First-principles data

Q: What does r2SCAN give for Li$_2$CuF$_5$ in C2/c, no. 15?
A: The electron effective mass is 10.00 m_0.

Q: What does r2SCAN give for La$_2$NiSn$_3$ in Cm, no. 8?
A: The imaginary part of the interband dielectric function at 0.5 eV is 80, the imaginary part of the interband dielectric function at 0.75 eV is 47, the imaginary part of the interband dielectric function at 1 eV is 38, the imaginary part of the interband dielectric function at 1.25 eV is 30, the imaginary part of the interband dielectric function at 1.5 eV is 27 and the imaginary part of the interband dielectric function at 2 eV is 20.

Q: What does r2SCAN+rVV10 give for C$_{15}$H$_{15}$N$_5$O$_2$ in P$\bar{1}$, no. 2?
A: The ΔE$_f$ is -0.14 eV atom⁻¹.

Q: What does r2SCAN+rVV10 shifted to the HSE06 gap give for Tl2SbCl5 in C2?
A: The n$_∞$ is 1.98, the electronic part of the relative permittivity (ε$_{el}$) is 3.92, the index of refraction n for 589 nm light is 2.07, the zero-frequency electronic birefringence Δn(0) is 0.092, the birefringence Δn at 589 nm is 0.082 and the Abbe number is 13.

Task: estimate the r2SCAN+U result for CrWMoO$_6$ in P$\bar{3}$1c, no. 163.
Answer: magnitude of the Cr spin magnetic moment with spin-orbit coupling 2.44 μB, magnitude of the Mo spin magnetic moment with spin-orbit coupling 1.79 μB and total spin moment M$_{spin}$ with spin–orbit coupling (SOC) 5.99 μB per formula unit

Q: What does r2SCAN+U give for CoRhAsO$_6$ in P$\bar{3}$1c, no. 163?
A: The bulk modulus K is 160 GPa.

Q: What does r2SCAN+rVV10 give for Cs$_2$PuBr$_4$F$_2$ in C2/m, no. 12?
A: The valence-band effective DOS at 300 K is 4.1e+19 cm⁻³, the E(VB) − E(VB−1) in the spin channel of the valence-band maximum is 0.03 eV and the magnitude of the VBM offset between spin channels is 0.42 eV.

Q: What does HSE06 give for KNaLaNbO$_5$ in P4/nmm, no. 129?
A: The theoretical band gap E$_g$ is 5.07 eV.

Q: What does r2SCAN+rVV10 give for YbOCl in R$\bar{3}$m, no. 166?
A: The bandgap pressure coefficient α$_P$ is -9.4 meV/GPa, the theoretical V(dE_g/dV) is 0.34 eV, the theoretical derivative of the smallest direct gap with respect to ln V is 0.37 eV, the slope of ln(magnetic moment) vs. ln(volume) is 0.01 and the bulk modulus (K) is 35.7 GPa.

Task: estimate the r2SCAN shifted to the HSE06 gap result for RbGd(NH$_2$)$_4$ in C2/c, no. 15.
Answer: direct absorption edge (α = 1 μm⁻¹) 4.14 eV, theoretical absorption threshold measured from the band-gap energy 0.14 eV, direct absorption edge (α = 10 μm⁻¹) 5.43 eV, α$_{direct}$ at λ = 589 nm 0.00 per μm and ideal PCE at 0.5 μm absorber thickness (direct transitions only) 0.0 %

Q: What does r2SCAN give for Ba$_2$Ag$_2$In in C2/m, no. 12?
A: The shortest Ag–Ag distance is 2.83 Å, the Ag–In nearest-neighbor distance is 2.89 Å and the Ba–Ag nearest-neighbor distance is 3.39 Å.

Q: What does r2SCAN+U+rVV10 give for Bi$_2$FeO(SeO$_3$)$_2$Cl$_3$ in P2$_1$/m, no. 11?
A: The average Bader volume of Bi is 18.4 Å³, the average Bader volume of Fe is 7.6 Å³, the average Bader volume of Se is 13.8 Å³, the average Bader volume of Cl is 27.1 Å³ and the average Bader volume of O is 13.7 Å³.

Q: What does r2SCAN+U give for FeSiO$_3$ in C2/c, no. 15?
A: The B/G is 2.08, the compressional wave velocity is 5.89 km/s, the transverse sound velocity is 3.19 km/s, the average acoustic velocity is 3.56 km/s, the Debye temperature is 474 K and the lower limit of lattice thermal conductivity is 1.4 W m-1 K-1.
Experimentally, FeSiO3 (Pbca) has a longitudinal speed of sound of 6.524 km/s (295 K, Voigt-Reuss-Hill average of measured elastic constants), a transverse speed of sound of 3.605 km/s (295 K, Voigt-Reuss-Hill average of measured elastic constants) and a mean speed of sound of 4.026 km/s (measured elastic constants). Experimentally, FeSiO3 (phase not stated) has a Debye temperature of 567 K (298 K, from elastic constants).

Q: What does r2SCAN give for Na$_4$CrTi$_3$S$_8$ in R3m, no. 160?
A: The theoretical band gap E$_g$ is 0.18 eV.

Task: estimate the r2SCAN+rVV10 result for CH$_6$N$_6$O$_5$ in P$\bar{1}$, no. 2.
Answer: modulus of elasticity in shear 12.1 GPa, E 31.7 GPa, ν 0.31, mass density 1.99 g/cc, bulk modulus (K) 27.4 GPa and elastic anisotropy index Aᵁ 2.6

Task: estimate the r2SCAN result for ScCuIn in P$\bar{6}$2m, no. 189.
Answer: V/N 18.4 A^3/atom